First-principles data

With MS-PBEl, we obtain for Ag2AuF6Na3 [C2/m, No. 12] ((001)-plane biaxial strain: -1.6%) an average volume per atom of 15.8 Å^3/atom.

In experiments on MgAl2O4 (Fd-3m), the volume is 9.45 Å³/atom (diffraction). With r²SCAN, we obtain for MgAl2O4 spinel [Fd-3m] an average volume per atom of 9.4 Å^3/atom.